First-principles data

Q: What does r²SCANh give for CaMg2Sb2 (space group P-3m1, No. 164)?
A: The net magnetic moment is 0.0 μB/atom.

Task: estimate the r²SCAN+rVV10 result for MoHg2P2S2 (space group P3m1, No. 156).
Answer: formation energy -0.4 eV/atom

Task: estimate the HSE06 hybrid DFT result for BaZnO2 (space group P3121, No. 152).
Answer: formation energy -2.1 eV/atom

Task: estimate the r2SCAN meta-GGA result for NaHg (space group Fd-3m, No. 227).
Answer: volume 24 Å³/atom
In the lab, NaHg (Cmcm) shows a volume of 25.26 Å³/atom (diffraction).

Task: estimate the HSE06 hybrid DFT result for ThZrCl8 (space group I-4).
Answer: theoretical band gap 3.9 eV

Task: estimate the DFT (PBE) result for Ba3Gd4O9 (space group R3).
Answer: net magnetic moment 0.0 μB/atom

Task: estimate the r2SCAN meta-GGA result for BaAu4Ga4 (space group P4/nbm, No. 125).
Answer: formation energy -0.5 eV/atom

Q: What does DFT (PBE) give for YFe3Ni2 (space group P6/mmm, No. 191)?
A: The net magnetic moment is 1.3 μB/atom.

Q: What does HSE06 hybrid DFT give for LaOBr (space group P4/nmm, No. 129)?
A: The theoretical least direct gap is 5.29 eV.
Experiment gives it an optical gap of 5.35 eV (powder, diffuse reflectance edge).

Task: estimate the HSE06 hybrid DFT result for PtAu2Cl4 (space group C2/m, No. 12).
Answer: theoretical band gap 2.7 eV

Q: What does r2SCAN meta-GGA give for UPtGe (space group Pnma, No. 62)?
A: The density is 13.94 g/cm³, the energy above competing phases is -97 meV/atom, the cohesive energy is 5.87 eV/atom and the states at Fermi level is 0.56 per eV per atom.

Q: What does r²SCAN+U give for Ag3Co2Cl10 (space group R-3, No. 148) (remark: the magnetic order is undecided)?
A: The net magnetic moment is 0.2 μB/atom.

Task: estimate the HSE06 hybrid DFT result for cubic K2Sn2O3.
Answer: net magnetic moment 0.0 μB/atom

Task: estimate the optB86b-vdW result for (H3O)Cl·H2O (space group P1).
Answer: volume 11 Å³/atom
Measurements on H5ClO2 (P21/c) find a volume of 9.90 Å³/atom (diffraction).

Task: estimate the r²SCAN+rVV10 result for Cs2Rb3NaSe3 (space group Amm2, No. 38).
Answer: density 3.92 g/cm³, energy above competing phases 47 meV/atom and cohesive energy 2.74 eV/atom

Q: What does PBEsol, fully quasi-harmonic give for Y2ScC4S (space group Imm2)?
A: The mean linear thermal expansion at 300 K in the full quasi-harmonic approximation by PBEsol is 10.9 10⁻⁶/K.